We ran DFT-PBEsol on Ta₂Ru [C2/m, no. 12] (+1.2% axial strain in the [100] direction) and found that its cell volume per atom is 16.3 Å3/atom. We ran DFT-PBEsol on Cd2HfZrN4 [P2/m] (on the lattice of Mg2HfZrN4) and found that its bulk modulus K is 308 GPa. When K2NiF4-type Ca2GeO4 [I4/mmm] (+1.5% biaxial strain in the (100) plane) is calculated with hybrid DFT (HSE06), the strong optical absorption onset E_onset at 10 μm⁻¹ is 6.311 eV, the reflectance (589 nm) is 8.673 %, the index of refraction at 589 nm is 1.835, the imaginary part of the refractive index at 589 nm is 0.000, the index of refraction at 193 nm is 2.197 and the imaginary part of the refractive index at 193 nm is 0.174. We ran hybrid DFT (HSE06) on NbWMoTe₆ [Cm, no. 8] (remark: doubtful: it includes the strain energy of another functional's geometry) and found that its formation enthalpy is -0.32 eV atom⁻¹. We ran DFT-PBEsol on AgNiCuAl [Pmmm, no. 47] and found that its average DOS within approximately ±0.2 eV of the Fermi level is 0.431 states/eV per atom and its ⟨vF⟩ is 5.979 10⁵ m/s. We ran B3LYP on chalcopyrite zinc tin phosphide (ε_biax = +2% in the (001) plane) and found that its calculated energy gap is 1.72 eV. Experiment gives unstrained ZnSnP2 (chalcopyrite, I-42d) a band gap of 1.6 eV. We ran BEEF-vdW on MnFe₂Pt₂Pd₅ [P4/mmm, no. 123] and found that its magnetic moment per atom is 1.18 μ_B/atom. When La₂Ru₂Al₂C [C2/m, no. 12] is calculated with PET-OMat-S (machine-learned potential), the cell volume per atom is 20.3 Å3/atom. We ran DFT (r2SCAN) on TiMnO₄ [P2₁/c, no. 14] and found that its hole effective mass mh* harmonically averaged over directions is 2.005 m_0 and its largest local spin magnetic moment μ_spin is 2.744 Bohr magnetons. When C28H16S2 [P21/c] (at 3 GPa) is calculated with rVV10, the lowest zone-center optical phonon frequency (negative if imaginary) is 26.04 1/cm. We ran BEEF-vdW on MgLa₂Co₂ [Cmmm, no. 65] (+1.2% axial strain in the [001] direction) and found that its average DOS within approximately ±0.2 eV of the Fermi level is 1.075 states/eV per atom, its spin polarisation in the vicinity of the Fermi level is -31.11 % and its largest local spin magnetic moment μ_spin is 0.966 Bohr magnetons. When TaTi5Pt2 [P-4m2] (on the lattice of TaTi5Fe2) is calculated with hybrid DFT (HSE06), the calculated energy gap is 0.00 eV. When Ba₂Zn₇Al [P4̄m2, no. 115] is calculated with hybrid DFT (HSE06), the average DOS within approximately ±0.2 eV of the Fermi level is 0.582 states/eV per atom. We ran DFT (r2SCAN) on LaMnTiPb2 [I-4m2] (remark: not the ground state; doubtful) and found that its C13 is 50.95 GPa, its C33 is 97.57 GPa, its C44 is 9.68 GPa, its largest local spin magnetic moment μ_spin is 4.089 Bohr magnetons, its M_orb for the most magnetic atomic species is 0.024 Bohr magnetons and its ν (Hill average) is 0.379. When Au₂CdSiTe₄ [I4̄2m, no. 121] is calculated with DFT-PBEsol, the lowest zone-center optical phonon frequency (negative if imaginary) is 18.37 1/cm. When Cs₂HfClBr₅ [I4mm, no. 107] is calculated with DFT (r2SCAN), the a is 7.704 Å, the cell parameter along the c axis is 10.88 Å, the mass per unit volume is 4.521 g/cm³ and the avg. NN distance rNN is 2.849 Å. When Ba2NiO3F [P4/nmm] is calculated with PET-OMat-S (machine-learned potential), the bulk modulus K is 77 GPa. We ran SevenNet-l3i5 (machine-learned potential) on Ca₃CuN₂O [P4/mmm, no. 123] (+1% axial strain in the [001] direction) and found that its cell volume per atom is 15.5 Å3/atom. We ran DFT-PBEsol on Pb₅CdSeTe₅ [P3m1, no. 156] (-2.4% biaxial strain parallel to (0001), zero out-of-plane strain) (remark: doubtful: the gap is so narrow that the bands may be inverted) and found that its average electron effective mass is 0.17 m_0. We ran DFT-PBEsol on Be2Ge [Fm-3m] and found that its bulk modulus K is 97 GPa. We ran PBEsol+DMFT on TaMoCo₅Rh [P4/mmm, no. 123] and found that its largest screened d-shell local moment in the paramagnetic phase is 0.297 Bohr magnetons, its instantaneous d-shell moment (maximum over sites) is 1.760 Bohr magnetons and its quasi-particle mass in units of the bare band mass is 1.516. When BaNbB₄ [P6/mmm, no. 191] (at the lattice parameters of CaNbB₄) is calculated with PET-OMat-S (machine-learned potential), the C44 is 171.4 GPa, the ν (Hill average) is 0.229, the longitudinal sound velocity vl (polycrystalline) is 8.106 km s⁻¹, the transverse elastic wave velocity in the polycrystal is 4.807 km s⁻¹ and the Debye temperature (elastic) is 722.6 K. We ran DFT-PBEsol on Mn₃FeNi₂ [P4/mmm, no. 123] and found that its a is 2.851 Å, its cell parameter along the c axis is 8.434 Å, its mass per unit volume is 8.190 g/cm³ and its avg. NN distance rNN is 2.450 Å. We ran SevenNet-l3i5 (machine-learned potential) on La₂YBiO₄Te₂ [Amm2, no. 38] and found that its bulk modulus K is 61 GPa. When C2N4O4S3 [C2/c] (-3% biaxial strain in the (001) plane) is calculated with r2SCAN+D3(BJ), the cell volume per atom is 14.3 Å3/atom. As measured, unstrained C2N4O4S3 (C2/c) has a volume of 15.61 Å³/atom (293 K, diffraction). When PdCu2Al [P4/mmm] is calculated with DFT-PBEsol, the average DOS within approximately ±0.2 eV of the Fermi level is 0.413 states/eV per atom, the ⟨vF⟩ is 6.490 10⁵ m/s, the shear modulus (VRH average) is 58.03 GPa, the Young's modulus E in the Hill approximation is 155.8 GPa, the C11 is 208.1 GPa and the C12 is 161.4 GPa. We ran hybrid DFT (HSE06) on SrPbMo₂O₈ [I4̄, no. 82] and found that its cell volume per atom is 15.0 Å3/atom. We ran DFT (r2SCAN) on CsKInBi [R3m, no. 160] and found that its Debye temperature (elastic) is 96.70 K. We ran hybrid DFT (HSE06) on NbIr₃Al₂ [P4/mmm, no. 123] and found that its calculated energy gap is 0.00 eV. We ran hybrid DFT (HSE06) on PbCu₃O₂Se₂ [Fmm2, no. 42] and found that its calculated energy gap is 0.00 eV. We ran DFT (r2SCAN) on Sc3YN2 [P63/mmc] (+2.4% biaxial strain in the (0001) plane) and found that its strain along the (0001) plane normal is -1.004 %. When lanthanum ferrite [R3̄c, no. 167] (90° spiral magnetic order) is calculated with DFT-PBEsol, the avg. NN distance rNN is 2.033 Å.